{"formula": "GeSi3C3Sn", "sg": "Cm", "case": "+3% uniaxial strain along [100]", "xc": "PBEsol", "volume per atom [A^3/atom]": 14}
{"formula": "copper indium oxide", "sg": "#160", "lab value": "CuInO2 (R-3m): volume = 13.60 Å³/atom (diffraction)", "xc": "PBE", "volume per atom [A^3/atom]": 14}
{"formula": "GaHfAs2F", "sg": "#187", "xc": "r2SCAN+rVV10", "volume per atom [A^3/atom]": 20}
{"formula": "LiAgSe", "sg": "#129", "case": "(001)-plane biaxial strain: -1%", "xc": "PBEsol", "remark": "doubtful: the k-mesh, or the interpolation on it, may be too coarse", "volume per atom [A^3/atom]": 17}
{"formula": "Zr2Se3S", "sg": "#8", "xc": "LDA", "volume per atom [A^3/atom]": 23}
{"formula": "A15 Ti3Ir", "sg": "#223", "case": "(111)-plane biaxial strain: -2%", "lab value": "unstrained Ti3Ir (Pm-3n): volume = 15.71 Å³/atom (diffraction)", "xc": "MACE-MPA-0 (machine-learned potential)", "volume per atom [A^3/atom]": 15}
{"formula": "MgGeSn2O6", "sg": "#146", "xc": "MACE-MPA-0 (machine-learned potential)", "volume per atom [A^3/atom]": 13}
{"formula": "Sb2Se2Te", "sg": "#166", "lab value": "Sb2Se2Te (R3m): volume = 28.79 Å³/atom (diffraction)", "xc": "PBE+D3", "volume per atom [A^3/atom]": 29}
{"formula": "Hf2NbTi5Si8", "sg": "#25", "case": "(010)-plane biaxial strain: +1.2%", "xc": "MACE-MPA-0 (machine-learned potential)", "volume per atom [A^3/atom]": 16}
{"formula": "ZnPbZr2S6", "sg": "Pmm2", "xc": "PBEsol", "volume per atom [A^3/atom]": 26}
{"formula": "SnHgSe2", "sg": "R-3m", "xc": "PBEsol", "volume per atom [A^3/atom]": 24}
{"formula": "FeCoGeSi", "sg": "P21", "case": "+1.5% biaxial strain in the (001) plane", "xc": "rSCAN", "volume per atom [A^3/atom]": 12}